Within DFT (PBEsol), tetragonal Sc2P (space group P4/nmm) (in the Sc2As lattice) is found to have a phonon-limited basal-plane resistivity at 300 K of 32.17 μΩ-cm, a phonon contribution to the c-axis resistivity at 300 K of 232.1 μΩ-cm, a λ of 0.331 and an average distance an electron travels between collisions at 300 K of 3.715 nm.
Within r2SCAN meta-GGA, copper (-1% uniaxial strain parallel to [001]) is found to have a phonon-limited basal-plane resistivity at 300 K of 1.674 μΩ-cm, a phonon contribution to the c-axis resistivity at 300 K of 1.683 μΩ-cm, a λ of 0.126 and an average distance an electron travels between collisions at 300 K of 40.69 nm. Experiment gives unstrained Cu (Fm-3m) a resistivity of 1.67 μΩ cm (293 K, bulk) and an electron–phonon coupling constant of 0.13 (average over Fermi surface). Experiment gives unstrained Cu (fcc, Fm-3m) a resistivity of 1.67 μΩ cm (293 K).
tetragonal VTiSi (space group P4/nmm) was studied in r2SCAN meta-GGA, where its phonon-limited basal-plane resistivity at 300 K equals 24.43 μΩ-cm, its phonon contribution to the c-axis resistivity at 300 K equals 57.41 μΩ-cm, its λ equals 0.433 and its average distance an electron travels between collisions at 300 K equals 3.935 nm.
tetragonal ScTi2Al4 (space group I4/mmm) was studied in r2SCAN meta-GGA, where its phonon-limited basal-plane resistivity at 300 K equals 34.56 μΩ-cm, its phonon contribution to the c-axis resistivity at 300 K equals 21.78 μΩ-cm, its λ equals 0.348 and its average distance an electron travels between collisions at 300 K equals 5.245 nm.
Pd5ZnSe (space group P4/mmm) was studied in DFT (PBEsol), where its phonon-limited basal-plane resistivity at 300 K equals 31.22 μΩ-cm, its phonon contribution to the c-axis resistivity at 300 K equals 18.78 μΩ-cm, its λ equals 0.192 and its average distance an electron travels between collisions at 300 K equals 14.50 nm.
tetragonal Mg4LaSi3 (space group P4/mmm) (in the Mg4LaGa3 lattice) was studied in r2SCAN meta-GGA, where its phonon-limited basal-plane resistivity at 300 K equals 58.10 μΩ-cm, its phonon contribution to the c-axis resistivity at 300 K equals 26.73 μΩ-cm, its λ equals 0.326 and its average distance an electron travels between collisions at 300 K equals 7.609 nm.
Within DFT (PBEsol), hafnium indium carbide MAX phase is found to have a phonon-limited basal-plane resistivity at 300 K of 8.769 μΩ-cm, a phonon contribution to the c-axis resistivity at 300 K of 41.87 μΩ-cm, a λ of 0.157 and an average distance an electron travels between collisions at 300 K of 17.08 nm. When it is measured, the resistivity is 55 μΩ cm (211 MAX phase, 300 K) and the resistivity is 20 μΩ cm (polycrystal, 295 K).
Ca2Rh3Sb (space group R-3m) (on the lattice of Ca2Rh3As) was studied in r2SCAN meta-GGA, where its phonon-limited basal-plane resistivity at 300 K equals 35.85 μΩ-cm, its phonon contribution to the c-axis resistivity at 300 K equals 20.10 μΩ-cm, its λ equals 0.429 and its average distance an electron travels between collisions at 300 K equals 6.778 nm.